First-principles data

With PET-MAD-S 1.6 (machine-learned potential), we obtain for rock-salt zirconium nitride (+2.4% biaxial strain in (001), no Poisson relaxation) (remark: without LO-TO splitting) a top zone-centre optical mode of 471 cm-1.
With MACE-MPA-0 (machine-learned potential), we obtain for BaSrZr2O6 (I-42m) (remark: without LO-TO splitting) a top zone-centre optical mode of 745 cm-1.
With DFT-PBEsol, we obtain for trigonal Zn3HgS4 (P3m1, trigonal) (remark: without LO-TO splitting) a top zone-centre optical mode of 338 cm-1.
With MACE-MPA-0 (machine-learned potential), we obtain for orthorhombic PZT 50/50 (Pmm2, orthorhombic) (remark: without LO-TO splitting) a top zone-centre optical mode of 738 cm-1.
Calculations on monoclinic Ni2PtIrSi4 (Pm, monoclinic) with SevenNet-0 (machine-learned potential) (remark: without LO-TO splitting) yield a top zone-centre optical mode of 369 cm-1.
Measurements on YTaO4 (C2/c) find a highest zone-centre phonon of 825 cm⁻¹ (powder, Raman at room temperature). With MACE-MPA-0+D3(BJ) (machine-learned potential), we obtain for tetragonal yttrium tantalate (I-4m2, tetragonal) (remark: without LO-TO splitting) a top zone-centre optical mode of 681 cm-1.
Calculations on tetragonal HfCo2Si2 (I4/mmm, tetragonal) (uniaxial strain ∥ [001]: +0.8%) with PET-OMAD-S (machine-learned potential) (remark: without LO-TO splitting) yield a top zone-centre optical mode of 516 cm-1.
With PET-OMat-S+D3(BJ) (machine-learned potential), we obtain for Na2HCl (R-3m) (+0.5% biaxial strain in the (10-10) plane) (remark: without LO-TO splitting) a top zone-centre optical mode of 690 cm-1.
In the lab, ZnS (F-43m) shows a highest zone-centre phonon of 277 cm⁻¹ (Raman scattering at room temperature). With revPBE+D3, we obtain for wurtzite ZnS (P63mc) (remark: without LO-TO splitting) a top zone-centre optical mode of 349 cm-1.
With PET-MAD-S 1.6 (machine-learned potential), we obtain for rhombohedral Nb2TaC3 (R32, rhombohedral) (uniaxial strain ∥ [0001]: +1.5%) (remark: without LO-TO splitting) a top zone-centre optical mode of 521 cm-1.
Calculations on a sheet of BiI3 with DFT-PBEsol (remark: without LO-TO splitting) yield a top zone-centre optical mode of 156 cm-1.
Calculations on tetragonal CuKH3 (I4/mcm, tetragonal) with DFT-r2SCAN (remark: doubtful: the cells may differ in a second way, such as a distortion that only some of them made, so their differences needn't come from the stated change; without LO-TO splitting) yield a top zone-centre optical mode of 1587 cm-1.